PBEsol gives trigonal AsBiO₆Sr (P312) (+1.2% biaxial strain in the (0001) plane) a lowest optical phonon at the zone centre (negative if imaginary) of 108.5 cm⁻¹. LDA gives K3Cu3As2 (R-3m) (on the lattice of K3Cu3P2) a theoretical smallest direct gap of 0.991 eV. optB88-vdW predicts that rhombohedral Br₂Pb₂Te (R-3m) (on the lattice of Pb2TeI2) (remark: without LO-TO splitting) has a highest zone-center phonon of 115 cm⁻¹. PBEsol gives K2Tl3InI6 (C2) (remark: doubtful) a hole mass (harmonic mean over directions) of 0.602 m_e. HSE06 predicts that tetragonal Br₅ClCs₂Rh (I4mm) has a formation energy of -1.23 eV per atom. r2SCAN predicts that rhombohedral In₂LaO₆Sc (R-3) (+0.8% uniaxial strain along [11-20]) has a lowest optical phonon at the zone centre (negative if imaginary) of 104.2 cm⁻¹, a mean electronic relative permittivity of 3.885 and a long-wavelength refractive index (mean over directions) of 1.971. HISS predicts that tetragonal Co₂Ge₂Lu (I4/mmm) (-1.5% uniaxial strain along [001]) has a density of states within about 0.2 eV of the Fermi level of 0.188 states/eV per atom, an energy relative to the unstrained cell of 2.437 meV/atom and a uniaxial stress, positive in tension of -3.558 GPa. When SnBr2 (Pnma) is measured, the band gap is 3.4 eV. LDA (VWN) predicts that SnBr2 (C2/m) has a theoretical band gap of 1.65 eV. MACE-MPA-0 (machine-learned potential) gives tetragonal BaGaZn (P4/nmm) a volume of 28.5 Å³ per atom. mBEEF gives tetragonal CaPb₂SnTe₄ (P4/mmm) an electron effective mass of 0.16 electron masses. rVV10 predicts that rhombohedral Al₄SSeTe₂ (R3m) has a formation energy of -0.57 eV per atom. LDA predicts that CdAlSbSe (R3m) (-2.4% biaxial strain in the (0001) plane) has a volume of 26.7 Å³ per atom. PBEsol predicts that orthorhombic HfNSc₂ (Immm) (+2.4% biaxial strain in the (001) plane) (remark: without LO-TO splitting) has a highest zone-center phonon of 497 cm⁻¹. r²SCAN+SOC gives rhombohedral AsIn₂N (R3m) a density of states within about 0.2 eV of the Fermi level of 0.152 states/eV per atom and a mean Fermi velocity of 3.480 10⁵ m/s. HSE06 predicts that orthorhombic Al₄CO₄ (Cmc2₁) (+0.5% biaxial strain in the (001) plane) has a theoretical band gap of 5.19 eV. LDA predicts that wurtsalt N₂ZnZr (P3m1) (+3% biaxial strain in the (0001) plane) has an energy relative to the unstrained cell of 28.62 meV/atom and a mean in-plane stress, positive in tension of 12.38 GPa. Experiment gives BaSi (Cmcm) a formation enthalpy of -100 kJ/mol (give or take 0.03, by Knudsen effusion). MS-B86bl gives BaSi (Cmcm) a formation energy of -0.43 eV per atom. PBEsol gives cubic CaCu (Pm-3m) a density of states within about 0.2 eV of the Fermi level of 0.734 states/eV per atom, a mean Fermi velocity of 6.126 10⁵ m/s, a Drude plasma energy (mean over directions) of 6.430 eV and a resistivity times mean free path, ρλ (mean over directions) of 8.603 10⁻¹⁶ Ω m². r2SCAN gives tetragonal NiPt₂Ru₃ (P4/mmm) (+0.75% biaxial strain in the (100) plane) a volume of 13.7 Å³ per atom. HSE06 gives tetragonal AgCaMg (I4mm) a volume of 25.0 Å³ per atom. optB88-vdW gives tetragonal AlAsGa₂P₂ (I-4m2) a volume of 21.7 Å³ per atom. r2SCAN predicts that trigonal Al₃GaInP₆Sc (P3) has a mean electronic relative permittivity of 8.294, a long-wavelength refractive index (mean over directions) of 2.880 and a birefringence (extraordinary less ordinary index) of 0.035. r²SCAN+rVV10 predicts that RuPdNi2 (P4/mmm) (remark: doubtful: a missing or small moment may come from starting with too little spin, or none) has a density of states within about 0.2 eV of the Fermi level of 1.611 states/eV per atom and a mean Fermi velocity of 2.758 10⁵ m/s. PET-OMAD-S+D3(BJ) (machine-learned potential) predicts that double perovskite La₂LiNbO₆ (+1.5% shear strain between [001] and [010]) has an energy relative to the unstrained cell of 0.547 meV/atom and a shear stress of 0.930 GPa. Measurements on LiTaO3 (R3c) find a smallest direct gap of 4.9 eV (298 K). SCAN0 gives ferroelectric LiTaO3 (R3c) a theoretical smallest direct gap of 6.438 eV. HSE06 predicts that tetragonal Al₃CoRu₂ (P4/mmm) has a bulk modulus of 214 GPa. HSEsol+SOC predicts that orthorhombic Co₄La₂Nb₃Ta (C222) has a theoretical band gap of 0.00 eV. HSE06 predicts that hexagonal BaGeZn (P6₃/mmc) has a formation energy of -0.55 eV per atom. PBEsol gives tetragonal BiCs₂Mg₂P (P4mm) (remark: doubtful) a static dielectric constant of 13.9. Hartree-Fock gives trigonal ordered Rb₀.₅K₂.₅P (P3m1) (-0.75% biaxial strain in the (0001) plane) a volume of 39.2 Å³ per atom. rigid-ion Morse (force field) predicts that tetragonal MgNiO₂ (I4₁/amd) (+2% biaxial strain in the (001) plane) (remark: not the ground state) has an energy relative to the unstrained cell of 7.487 meV/atom and a mean in-plane stress, positive in tension of 6.072 GPa. TPSSh gives trigonal Be₅MgS₂Te₄ (P3m1) a theoretical smallest direct gap of 1.732 eV.